DFT results

formula  symmetry  system  functional  B_0 [GPa]  expt.
WLi₂KO₃F₃  #71  -  r²SCAN+rVV10  55  -
GaNbHfC  #156  -  r2SCAN  165  -
1T-NiTe2  P-3m1  -  r2SCAN  44  bulk modulus 53.3 GPa (synchrotron powder XRD at room temperature)
Rh₄CaSrB₄  #22  -  r2SCAN  157  -
CoTa₂B₂  #127  ISPIN = 1  PBE  280  -
Al3BC3  P63/mmc  -  r2SCAN  159  Al3BC3 (phase not stated): bulk modulus 123 GPa (ceramic)
AuCe₂N₂Br  #129  -  r2SCAN  38  -
orthorhombic perovskite CoCaO₃  -  -  r²SCAN+U  124  -
AlHSiO₄  #10  -  PBE  233  -
C15 Ir₂Tm  -  -  PBE  206  -
InTi₃  #59  -  r2SCAN  107  -
Rh₃Te  #194  -  PBE  179  -
Tl₂TeSe₄  #63  -  r²SCAN+rVV10  30  -
WMnO₃F₃  #1  -  r²SCAN+U  32  -
NbTiO₂  #166  -  PBE  224  -
BeTaP  #62  -  r2SCAN  192  -
CoW₆P₂  #115  -  r2SCAN  289  -
Be₄Rb₂SiAs₂  #10  -  r²SCAN+rVV10  26  -
CrTbO₃  #62  -  PBE  189  -
NaI  P63/mmc  -  PBE  12  NaI (Fm-3m): bulk modulus 15.1 GPa (piston volume)
W₂HfO₆  #136  -  r2SCAN  249  -
CuNiTi₄  #123  -  r2SCAN  142  -
Ni₆Ge₂Si  #189  ISPIN = 1  r2SCAN  186  -
Ag₃LiO₂  #72  -  r2SCAN  80  -
GaZrIr₂  #139  -  PBE  209  -
Zr₂NiS₄  #8  -  r2SCAN  78  -
Ga₂CoHf₃Sc₃  #189  -  PBE  86  -
PbCu2O4  I41/a  -  r2SCAN  153  -
NaOCN  #144  -  PBE  14  -
ZnNaGe  #194  -  r2SCAN  36  -
Al₂Zn₂Yb  #139  -  r2SCAN  76  -
AuMgBa  #62  -  PBE  26  -